Task: estimate the HSE06 result for Zr4CuAg [#123].
Answer: average volume per atom 20.5 Å^3/atom

Q: What does LDA give for InAl2NAs2 [#8] (external pressure of 12 GPa)?
A: The average volume per atom is 16.9 Å^3/atom.

Task: estimate the rev-vdW-DF2 result for TaMo4 [#139].
Answer: average volume per atom 16.0 Å^3/atom

Task: estimate the r2SCAN result for Mg5Au3 [#65].
Answer: average volume per atom 18.3 Å^3/atom

Task: estimate the r2SCAN result for ε-Cu3Sn [#59] ((001) plane strained biaxially by +0.8%).
Answer: average volume per atom 14.1 Å^3/atom
When unstrained Cu3Sn (Pmmn) is measured, the volume is 14.05 Å³/atom (diffraction).

Q: What does PBEsol give for Ba2GeS2Se2 [P21/m]?
A: The average volume per atom is 28.2 Å^3/atom.

Task: estimate the PET-MAD-S 1.6 (machine-learned potential) result for ordered W0.625Mo0.375 [#115].
Answer: average volume per atom 16.1 Å^3/atom

Task: estimate the optPBE-vdW result for Hf2TaAlC4 [#47].
Answer: average volume per atom 11.8 Å^3/atom